NdZn2 (Imma): theory against experiment

Volume
- calculated, DFT-r2SCAN: 21.09 Å³/atom
- calculated, DFT-PBEsol: 20.29 Å³/atom
- expt.: 21.44 Å³/atom (diffraction)